First-principles data

| compound | space group | case | experimental value | method | remark | result |
|---|---|---|---|---|---|---|
| Cu4KP3 | R-3m, no. 166 | - | - | PET-OMat-S (machine-learned potential) | - | elastic constant C44 26.83 GPa; polycrystalline Poisson's ratio ν (Hill average) 0.314; longitudinal sound speed in the polycrystalline material 4.642 km/s; transverse wave speed cT in a polycrystalline solid 2.418 km/s; θD from elastic constants 309.7 K |
| MoW2Nb2C5 | P3m1, no. 156 | - | - | OFR2 | - | density of states within about 0.2 eV of the Fermi energy 0.429 states/eV per atom |
| ordered InP0.75Sb0.25 | P-43m, no. 215 | - | - | PBEsol | - | GH 27.10 GPa; Hill Young's modulus EH 70.40 GPa; elastic constant C11 82.61 GPa; elastic constant C12 46.18 GPa; elastic constant C44 35.37 GPa; polycrystalline Poisson's ratio ν (Hill average) 0.299 |
| Cu6InSn | Fm-3m | - | - | HSE06 | - | density of states within about 0.2 eV of the Fermi energy 0.212 states/eV per atom |
| W3VCN3 | P-6m2, no. 187 | - | - | BEEF-vdW | - | V/N 10 Å3/atom |
| rock-salt HfN | Fm-3m, no. 225 | +3.6% shear strain between [001] and [110] | - | HSE06 | - | minimum optical phonon frequency ω_min at the Γ point (imaginary modes negative) 504.9 cm-1 |
| AlCoRhZr | F-43m, no. 216 | - | - | PBEsol | not the ground state | elastic constant C12 152.6 GPa; elastic constant C44 84.28 GPa; largest atomic spin magnetic moment 0.709 μB; polycrystalline Poisson's ratio ν (Hill average) 0.343; longitudinal sound speed in the polycrystalline material 5.744 km/s; transverse wave speed cT in a polycrystalline solid 2.808 km/s |
| GaAgCa2 | Fm-3m, no. 225 | - | - | rev-vdW-DF2 | - | density of states within about 0.2 eV of the Fermi energy 0.666 states/eV per atom; mean carrier speed at the Fermi energy 6.080 10⁵ m/s |
| ordered In0.2Al0.8N | R3m, no. 160 | - | In0.2Al0.8N (alloy, P63mc): band gap 4.24 eV (film, along c, 300 K, spectroscopic ellipsometry) | r2SCAN | - | calculated smallest valence-to-conduction band gap at the same k-point 1.772 eV |
| Hg3Zn3SeTe5 | P3m1 | at 1.5 GPa | - | r2SCAN | - | lattice parameter along the a axis 4.366 Å; crystal density 6.982 g/cm^3; average nearest-neighbour interatomic distance 2.656 Å; average distance from the Hg site to its 4 nearest neighbors 2.776 Å |
| Zn2P | Fm-3m, no. 225 | - | - | HSE06 | - | calculated bandgap energy 0.0 eV |
| CdZnMg4Se6 | C2/m, no. 12 | - | - | PBEsol | - | crystal density 5.104 g/cm^3; average nearest-neighbour interatomic distance 2.702 Å; lattice parameter along the a axis 20.00 Å; lattice constant b 3.861 Å; cell length c 6.693 Å; cell angle beta (conventional cell) 109.4 ° |